DFT results

Crystal, Space group, Case, Method, Remark, Result, experiment
(111)-oriented cubic Mg2Ge surface, -, 11.1 Å thick film, PW91, doubtful: it includes the strain energy of another functional's geometry, surface energy γ 0.57 J m-2, -
(110)-oriented fluorite-type LaH2 surface, -, 9.9 Å thick film, GGA-PBEsol, -, average DOS within approximately ±0.2 eV of the Fermi level 0.327 states/eV per atom, -
zinc-blende CdTe, F-43m, "(110) surface, 7.0 Å film", DFT-LDA, -, ionization energy 5.52 eV, ionisation energy 5.8 eV ((110) face)
VMo3N4, P-3m1, "ε_biaxial = -1%, strain plane (0001)", WC, -, average DOS within approximately ±0.4 eV of the Fermi level 0.408 states/eV per atom, -
K2Au2GeSe4, -, "thin film exposing the (010) face, slab thickness of about 10 Å, indexed in the ordered cell, Se atoms nearest the surface replaced with S", r2SCAN meta-GGA, -, theoretical band gap 1.83 eV, -
GeSiO4, C2221, -, GGA-PBE, -, Hill-averaged shear modulus GH 31.05 GPa; isotropic Young's modulus in the Voigt–Reuss–Hill (VRH) scheme 61.02 GPa, -
(010)-oriented GeSi5 surface, Imm2, 11.7 Å thick hydrogen-passivated film, HSE06 hybrid DFT, -, theoretical direct band gap 1.620 eV, -
SiC, P3m1, "P_C (site 5 of 5), 1 out of 20", GGA-PBEsol, doubtful, M_tot per cell 0.218 μB; maximum spin magnetic moment on a single atom 0.003 μB, -
(001)-oriented FeTi2S4 surface, C2/m, 15.0 Å thick film, r2SCAN+rVV10, doubtful, average DOS within approximately ±0.2 eV of the Fermi level 0.408 states/eV per atom, -
Pt3Se5S, R3, -, PBE+D3(BJ), doubtful, average DOS within approximately ±0.2 eV of the Fermi level 0.211 states/eV per atom, -
tetragonal SrTiO3, I4/mcm, -, RPBE, doubtful, theoretical band gap 1.77 eV, "band gap 3.22 eV (perovskite, single crystal, 8 K, photoluminescence)"
Cu2InScO4, P-3m1, "neutral In vacancy, 32-atom cell, from the pure elements", SevenNet-l3i5 (machine-learned potential), -, energy of formation 5.57 eV, -
GeSe2, -, "neutral Se_Ge in a sheet, supercell of 36 atoms", PBE+D3(BJ), -, conduction band minimum below the vacuum level 4.40 eV, -
Ba2TiNbO6, P4/mmm, "neutral Ba_i, 30 atoms per supercell, pure elements as reference", MACE-MPA-0 (machine-learned potential), -, energy of formation 11.07 eV, -
NbMnP, Pnma, -, SevenNet-0 (machine-learned potential), -, volume per atom 13.2 Å³/atom, -
SnSeS, P1, "sheet, 2 layers", HSE06@PBE, doubtful, ionization energy 6.84 eV, -
(001)-oriented YNbO4 surface, P2/c, 10.6 Å thick film, HSE06@PBE, -, ionization energy 8.42 eV, -
1T-PtTe2, -, "Sb_Te, Sb doping level: 16.7%", optB88-vdW, -, average DOS within approximately ±0.4 eV of the Fermi level 0.308 states/eV per atom, -
wurtzite MgO, P63mc, "neutral O interstitial, 48-atom cell", r2SCAN meta-GGA, -, theoretical widest DOS gap near the Fermi level EF 4.136 eV; theoretical energy gap between occupied and unoccupied states 4.136 eV, "undoped MgO (Fm-3m): band gap 7.67 eV (ground-state structure, not zinc-blende)"
HfSnPt2S8, C2/m, -, PBE+D3(BJ), -, hole effective mass mh* harmonically averaged over directions 0.633 m₀; energy relative to the composition-weighted average of HfPtS4 and SnPtS4 in their P2/m forms 23.10 meV per atom, -
(100)-oriented TaNbN2 surface, Imm2, 5.9 Å thick film, rev-vdW-DF2, doubtful: it includes the strain energy of another functional's geometry, surface energy γ 3.32 J m-2, -
(0001)-oriented A-type La2O3 surface, -, 6.0 Å thick film, DFT-LDA, -, surface energy γ 0.96 J m-2, -
ScGa2AlO6, R3, "neutral V_Al, supercell of 40 atoms", GGA-PBE, -, average displacement of first-nearest-neighbor atoms away from the defect site 0.231 Å; largest host-atom relaxation distance 0.266 Å, -
MoSeTe, R3m, "2D slab, layer count 3", PBE+D3(BJ), doubtful, conduction band minimum below the vacuum level 3.43 eV, -